First-principles data

Task: estimate the PBEsol result for a (100)-oriented film of Co3PtNi2 (about 11 Å thick, orientation given in the ordered crystal's axes, with iron in place of the outermost nickel).
Answer: magnetization M 1.41 Bohr magnetons per atom

Q: What does v2-sregTM give for FeRu2Ni2Cu (C2, no. 5) (remark: not the ground state)?
A: The magnetization M is 0.41 Bohr magnetons per atom.

Q: What does PBEsol give for the Fe5Si (110) surface (P4/mmm, no. 123) (7.9 Å thick film)?
A: The magnetization M is 1.73 Bohr magnetons per atom.

Task: estimate the HSEsol result for a sheet of FeNiSe4 (C2/m) (1 layer).
Answer: magnetization M 0.29 Bohr magnetons per atom

Task: estimate the HSE06 result for Ca3Ni2O6 (I4/mmm).
Answer: magnetization M 0.18 Bohr magnetons per atom

Task: estimate the rev-vdW-DF2 result for the FeTi2Si2 (100) surface (P4/mbm, no. 127) (12.0 Å thick film).
Answer: magnetization M 0.21 Bohr magnetons per atom

Task: estimate the HSE12s result for a (0001)-oriented film of Pt3Ag2 (~12 Å thick, outermost Pt replaced by Ru).
Answer: magnetization M 0.99 Bohr magnetons per atom

Task: estimate the r2SCAN result for the InNiF6 (10-10) surface (R-3, no. 148) (4.4 Å thick film).
Answer: magnetization M 0.29 Bohr magnetons per atom

Q: What does r2SCAN give for the Ni3Fe (0001) surface (P63/mmc, no. 194) (8.0 Å thick film)?
A: The magnetization M is 1.32 Bohr magnetons per atom.

Q: What does r2SCAN give for the (10-10) surface of LiTl2TiCl6 (P-3m1) (11.9 Å film)?
A: The magnetization M is 0.10 Bohr magnetons per atom.

Q: What does HSE06 give for SrMoF6 (Fm-3m, no. 225)?
A: The magnetization M is 0.25 Bohr magnetons per atom.

Task: estimate the r2SCAN result for the ordered Zr0.5Ti0.5Mn2 (10-10) surface (P-3m1, no. 164) (4.1 Å thick film) (remark: doubtful).
Answer: magnetization M 1.59 Bohr magnetons per atom

Q: What does PBEsol+SOC give for the PuSb (110) surface (Fm-3m, no. 225) (10.9 Å thick film)?
A: The magnetization M is 2.37 Bohr magnetons per atom.

Task: estimate the r2SCAN result for Cu2Ru3O8 (C2/m).
Answer: magnetization M 0.15 Bohr magnetons per atom

Q: What does PBEsol give for the VCoAs (001) surface (Pnma, no. 62) (3.4 Å thick film) (remark: doubtful)?
A: The magnetization M is 0.06 Bohr magnetons per atom.

Task: estimate the HSE06 result for Hf5VAg4 (Cmmm).
Answer: magnetization M 0.04 Bohr magnetons per atom

Task: estimate the r2SCAN result for the VSnS4 (001) surface (P21/c, no. 14) (9.3 Å thick film).
Answer: magnetization M 0.28 Bohr magnetons per atom

Q: What does PBEsol+SOC give for XA-type Fe2CoSi?
A: The magnetization M is 1.23 Bohr magnetons per atom.
Experimentally, it has a saturation moment per atom of 1.3 μB (polycrystal, 1.8 K, SQUID magnetometry).

Q: What does LDA give for the (0001) surface of Mn3Sn (P63/mmc) (4.2 Å film)?
A: The magnetization M is 1.75 Bohr magnetons per atom.

Q: What does r2SCAN give for the (100) surface of SrMnNiAs2 (I-4m2) (4.0 Å film)?
A: The magnetization M is 0.60 Bohr magnetons per atom.

Task: estimate the PBEsol result for the Pd5Ni (101) surface (P4/mmm, no. 123) (5.3 Å thick film).
Answer: magnetization M 0.44 Bohr magnetons per atom

Q: What does LDA give for the SrV3O8 (110) surface (C2/m, no. 12) (9.3 Å thick film)?
A: The magnetization M is 0.08 Bohr magnetons per atom.

Task: estimate the r2SCAN result for the Fe2PtNi (100) surface (I-4m2, no. 119) (7.3 Å thick film).
Answer: magnetization M 1.84 Bohr magnetons per atom

Task: estimate the HISS result for the IrCo (11-20) surface (P-6m2, no. 187) (7.9 Å thick film).
Answer: magnetization M 1.50 Bohr magnetons per atom

Task: estimate the r²SCAN+rVV10 result for the (110) surface of HfCoNiGa (F-43m) (8.5 Å film).
Answer: magnetization M 0.32 Bohr magnetons per atom

Task: estimate the PBEsol result for a (10-10)-oriented film of Ta2Nb (roughly 12 Å in thickness, a {211} face of the cubic parent, outermost tantalum substituted with vanadium).
Answer: magnetization M 0.39 Bohr magnetons per atom

Q: What does r2SCAN give for the (110) surface of Rb2VF2Cl4 (C2/m) (22.4 Å film)?
A: The magnetization M is 0.11 Bohr magnetons per atom.

Q: What does rev-vdW-DF2+SOC give for UCu2P2 (P-3m1)?
A: The magnetization M is 0.35 Bohr magnetons per atom.

Q: What does HISS give for the Cs4RuO4 (100) surface (I4/m, no. 87) (17.0 Å thick film) (remark: not the ground state)?
A: The magnetization M is 0.22 Bohr magnetons per atom.

Q: What does r2SCAN give for VMn2Al5 (I4/mmm, no. 139) (remark: doubtful)?
A: The magnetization M is 0.55 Bohr magnetons per atom.

Q: What does HSE12 give for the Mn2CuAs2O8 (001) surface (P-1, no. 2) (6.2 Å thick film)?
A: The magnetization M is 0.85 Bohr magnetons per atom.

Q: What does PBEsol give for the Fr2NaFeCl6 (110) surface (Fm-3m, no. 225) (11.0 Å thick film)?
A: The magnetization M is 0.50 Bohr magnetons per atom.